Calculated properties

Cu1 P2 Pd1 V1 in P-4m2 by r2SCAN+rVV10 -> calculated density 5.83 g/cc, energy relative to competing phases 195 meV atom⁻¹, cohesive energy per atom 4.50 eV/atom, DOS at EF 0.30 per eV per atom
Hg1 Na1 Sb1 in F-43m by r2SCAN+rVV10 -> mean atomic volume 26.4 Å^3/atom
niobium(II) sulfide in Pnma by r2SCAN meta-GGA -> net magnetization 0.00 Bohr magnetons per atom
MgBO2F in Pca21 by r2SCAN meta-GGA -> net magnetization 0.00 Bohr magnetons per atom
NaLiSrS2 in P3m1 by HSE06 hybrid DFT -> calculated VBM–CBM gap 4.40 eV
MoRuAs2 in P21 by HSE06 hybrid DFT -> calculated VBM–CBM gap 0.00 eV
Ga2HfTaN5 in Pca21 by r2SCAN meta-GGA -> formation energy per atom -1.08 eV/atom
Mn3As2 in C2/m by r2SCAN+rVV10 (remark: the magnetic order is undecided) -> net magnetization 0.78 Bohr magnetons per atom
C3 Co1 Sc2 Ti1 in P4/mmm, double counting: fixed, bands: r2scan, kelvin: 600 by r2SCAN+DMFT at 600 K with a fixed double counting, paramagnetic -> charge gap of the paramagnetic DMFT solution 0.0 eV, maximum persistent local magnetic moment along one axis in the paramagnetic state (DMFT) 0.85 Bohr magnetons, largest instantaneous local magnetic moment along one axis from DMFT 1.58 Bohr magnetons
Ge1 Pd1 V1 in Pnma by GGA-PBEsol -> largest atomic magnetic moment 1.30 Bohr magnetons, saturation magnetisation μ_0M_s 0.00 T, modulus of the electron spin polarization P(EF) 0.00 %, energy of the lowest non-ferromagnetic order relative to the ferromagnetic state -20 meV per magnetic atom
silicon(IV) selenide in P4₂/nmc, spin-paired calculation by r2SCAN+rVV10 -> mean atomic volume 24.5 Å^3/atom; vs measured: SiSe2 (Ibam): volume = 28.25 Å³/atom (diffraction)
Ir1 O5 Sr2 in P2₁/c by HSE06 hybrid DFT -> calculated direct band gap 2.05 eV